First-principles data

1. TlCu3S2 in C2/m: HSE lattice constant a 14.66 Å, lattice constant b 3.886 Å, lattice constant c 8.420 Å, density 6.851 g/cm³, mean distance to the nearest neighbour 2.443 Å, β of the conventional cell 111.9 ° [experiment: a = 14.63, b = 3.863, c = 8.298 Å (experimental cell quoted from ICSD 23290, on the paper's own axes)]
2. LaSeO3F in P-1, #2: r²SCAN lattice constant a 4.693 Å, lattice constant b 6.799 Å, lattice constant c 7.404 Å, density 4.047 g/cm³, mean distance to the nearest neighbour 1.911 Å, shortest distance from F to its first shell of neighbours 2.340 Å
3. Pt2Ta2HfS10 in C2/m, #12, -0.75% isotropic strain within the (100) plane: r2SCAN+D3(BJ) lattice constant a 13.17 Å, lattice constant b 3.453 Å, lattice constant c 13.16 Å, density 6.955 g/cm³, mean distance to the nearest neighbour 2.409 Å, shortest distance from Pt to its first shell of neighbours 2.368 Å
4. GeSi5 in P3m1, #156: GGA-PBEsol lattice constant a 3.868 Å, lattice constant c 9.471 Å, density 2.883 g/cm³, mean distance to the nearest neighbour 2.358 Å
5. Cd2Mg2STe3 in Cm, #8, under an applied pressure of 1.5 GPa: r²SCAN lattice constant a 14.70 Å, lattice constant b 4.423 Å, lattice constant c 7.640 Å, density 4.679 g/cm³, mean distance to the nearest neighbour 2.631 Å, shortest distance from Mg to its first shell of neighbours 2.507 Å
6. rocksalt aluminum arsenide in Fm-3m, #225: r²SCAN lattice constant a 5.259 Å, density 4.654 g/cm³, mean distance to the nearest neighbour 2.629 Å, mean distance from As to its 6 nearest neighbours 2.629 Å [experiment: AlAs (F-43m): density = 3.73 g/cm³ (300 K)]
7. Co3Si in P63/mmc, #194, +1.2% strain applied along the [0001] axis: r²SCAN lattice constant a 4.879 Å, lattice constant c 3.956 Å, density 8.344 g/cm³, mean distance to the nearest neighbour 2.427 Å, shortest distance from Co to its first shell of neighbours 2.426 Å, longest distance from Co to its first shell of neighbours 2.445 Å [experiment: unstrained Co3Si (P63/mmc): a = 4.98, c = 4.07 Å (powder)]
8. alpha-arsenic triselenide: r2SCAN+D3(BJ) lattice constant a 4.340 Å, lattice constant b 9.997 Å, lattice constant c 12.79 Å, density 4.907 g/cm³, mean distance to the nearest neighbour 2.406 Å, β of the conventional cell 109.3 ° [experiment: a = 4.284 Å (X-ray diffraction, on the paper's own axes), density = 4.85 g/cm³ (monoclinic, single crystal, 293 K)]
9. Sr2Pd2Ag in Immm: r²SCAN lattice constant a 4.637 Å, lattice constant b 5.842 Å, lattice constant c 9.017 Å, density 6.743 g/cm³, mean distance to the nearest neighbour 2.909 Å, shortest distance from Ag to its first shell of neighbours 2.781 Å
10. 2H-CuScO2 in P63/mmc, #194, +2% strain applied along the [0001] axis: r²SCAN lattice constant a 3.195 Å, lattice constant c 11.58 Å, density 4.560 g/cm³, mean distance to the nearest neighbour 1.915 Å, shortest distance from O to its first shell of neighbours 1.846 Å, longest distance from O to its first shell of neighbours 1.846 Å [experiment: unstrained CuScO2 (P63/mmc): a = 3.216, c = 11.409 Å (11 K, diffraction)]
11. InSeO3F in P21/m, #11: HSE lattice constant a 4.250 Å, lattice constant b 6.765 Å, lattice constant c 6.326 Å, density 4.785 g/cm³, mean distance to the nearest neighbour 1.830 Å, β of the conventional cell 95.65 °
12. Mo3WTe8 in Imm2, #44, -1.5% isotropic strain within the (010) plane: r2SCAN+rVV10 lattice constant a 3.489 Å, lattice constant b 28.59 Å, lattice constant c 6.043 Å, density 8.223 g/cm³, mean distance to the nearest neighbour 2.711 Å, shortest distance from Mo to its first shell of neighbours 2.711 Å
13. HfZrAu2Al2 in Amm2: r²SCAN (remark: doubtful: the cells may differ in a second way, such as a distortion that only some of them made, so their differences needn't come from the stated change) lattice constant a 3.405 Å, lattice constant b 4.336 Å, lattice constant c 7.505 Å, mean distance to the nearest neighbour 2.663 Å
14. Na3PoF in Pm-3m, #221: r²SCAN lattice constant a 4.747 Å, density 4.611 g/cm³, mean distance to the nearest neighbour 2.570 Å, mean distance from Na to its 2 nearest neighbours 2.373 Å
15. Mo2WSTe3Se2 in Cm, #8: r2SCAN+rVV10 lattice constant a 17.54 Å, lattice constant b 3.395 Å, lattice constant c 7.208 Å, density 7.524 g/cm³, mean distance to the nearest neighbour 2.551 Å, β of the conventional cell 102.7 °
16. Mn3Ge in I4/mmm, #139: GGA-PBEsol (remark: not the ground state) lattice constant a 3.667 Å, lattice constant c 6.847 Å, density 8.563 g/cm³, mean distance to the nearest neighbour 2.508 Å, shortest distance from Mn to its first shell of neighbours 2.508 Å, longest distance from Mn to its first shell of neighbours 2.593 Å [experiment: a = 3.816, c = 7.261 Å (tetragonal D0_22 Heusler)]
17. YNi2Si2 in I4/mmm, -1% biaxial strain in the (110) plane: r²SCAN lattice constant a 3.947 Å, lattice constant c 9.396 Å, density 5.955 g/cm³, mean distance to the nearest neighbour 2.428 Å, shortest distance from Ni to its first shell of neighbours 2.281 Å, longest distance from Ni to its first shell of neighbours 2.281 Å [experiment: unstrained YNi2Si2 (I4/mmm): a = 3.955, c = 9.568 Å (powder, X-ray diffraction)]
18. Ba2BiTaO6 in C2/m, +2% biaxial strain in the (100) plane: r²SCAN lattice constant a 10.47 Å, lattice constant b 6.166 Å, lattice constant c 6.232 Å, density 7.794 g/cm³, mean distance to the nearest neighbour 2.180 Å, shortest distance from Bi to its first shell of neighbours 2.313 Å
19. Ga2ZnRh3 in P4/mmm, #123: r²SCAN lattice constant a 2.994 Å, lattice constant c 8.971 Å, density 10.60 g/cm³, mean distance to the nearest neighbour 2.570 Å, mean distance from Zn to its 8 nearest neighbours 2.616 Å
20. cadmium sulfide in R3m, #160, +2.25% isotropic strain within the (0001) plane: HSE lattice constant a 4.262 Å, lattice constant c 49.83 Å, density 4.591 g/cm³, mean distance to the nearest neighbour 2.563 Å, shortest distance from S to its first shell of neighbours 2.562 Å, longest distance from S to its first shell of neighbours 2.577 Å [experiment: unstrained CdS (hexagonal, P63mc): density = 4.82 g/cm³ (298 K)]
21. CaMg3Se4 in Cm: r²SCAN lattice constant a 15.77 Å, lattice constant b 4.326 Å, lattice constant c 7.569 Å, density 3.136 g/cm³, mean distance to the nearest neighbour 2.599 Å, β of the conventional cell 118.4 °
22. PtBa4P in P2/m, #10: r²SCAN lattice constant a 7.881 Å, lattice constant b 4.626 Å, lattice constant c 8.028 Å, density 4.399 g/cm³, mean distance to the nearest neighbour 3.131 Å, mean distance from Pt to its 6 nearest neighbours 3.161 Å
23. In7PAs6 in R3m, #160, -2% strain applied along the [11-20] axis: r²SCAN lattice constant a 4.301 Å, lattice constant c 73.98 Å, density 5.473 g/cm³, mean distance to the nearest neighbour 2.613 Å, shortest distance from In to its first shell of neighbours 2.563 Å, longest distance from In to its first shell of neighbours 2.644 Å
24. NiSc2As in Amm2, #38, -3% isotropic strain within the (001) plane: r²SCAN lattice constant a 3.720 Å, lattice constant b 3.594 Å, lattice constant c 10.16 Å, density 5.465 g/cm³, mean distance to the nearest neighbour 2.569 Å, shortest distance from Sc to its first shell of neighbours 2.647 Å
25. 1T-NbTe2 in P-3m1: r2SCAN+D3(BJ) lattice constant a 3.686 Å, lattice constant c 6.867 Å, density 7.154 g/cm³, mean distance to the nearest neighbour 2.796 Å, mean distance from Te to its 3 nearest neighbours 2.796 Å [experiment: NbTe2 (P-3m1): a = 3.66 Å (nanostructure); NbTe2 (hexagonal): density = 7.62 g/cm³]
26. InAl6Sb3As4 in C2/m: r²SCAN lattice constant a 12.92 Å, lattice constant b 3.829 Å, lattice constant c 11.97 Å, density 5.286 g/cm³, mean distance to the nearest neighbour 2.657 Å, β of the conventional cell 92.92 °
27. 3R-NbS2 in R3m: r2SCAN+D3(BJ) lattice constant a 3.332 Å, lattice constant c 18.18 Å, density 4.473 g/cm³, mean distance to the nearest neighbour 2.472 Å, shortest distance from Nb to its first shell of neighbours 2.470 Å, longest distance from Nb to its first shell of neighbours 2.474 Å [experiment: a = 3.33, c = 17.91 Å (rhombohedral), density = 4.4 g/cm³ (rhombohedral, 298 K)]
28. TlYSSe in P-6m2, #187, -2.4% strain applied along the [0001] axis: r²SCAN lattice constant a 4.110 Å, lattice constant c 14.94 Å, density 6.145 g/cm³, mean distance to the nearest neighbour 2.912 Å, shortest distance from Tl to its first shell of neighbours 3.229 Å, longest distance from Tl to its first shell of neighbours 3.274 Å
29. Hg3Sb2I2 in P-1, #2: r2SCAN+D3(BJ) lattice constant a 4.348 Å, lattice constant b 6.874 Å, lattice constant c 8.966 Å, density 7.311 g/cm³, mean distance to the nearest neighbour 2.780 Å
30. Sn3TiS6Te2 in P3m1, #156, -4.5% strain applied along the [11-20] axis: r2SCAN+D3(BJ) lattice constant a 3.688 Å, lattice constant c 24.89 Å, density 4.973 g/cm³, mean distance to the nearest neighbour 2.567 Å, shortest distance from Te to its first shell of neighbours 2.788 Å, longest distance from Te to its first shell of neighbours 2.891 Å
31. NaK2RbBr4 in P2/m, #10, +1.5% isotropic strain within the (001) plane: r²SCAN lattice constant a 8.125 Å, lattice constant b 4.698 Å, lattice constant c 7.956 Å, density 2.944 g/cm³, mean distance to the nearest neighbour 3.231 Å, shortest distance from Br to its first shell of neighbours 3.156 Å
32. TiNbCuAl3 in R3m: r²SCAN lattice constant a 5.124 Å, lattice constant c 11.91 Å, density 5.248 g/cm³, mean distance to the nearest neighbour 2.621 Å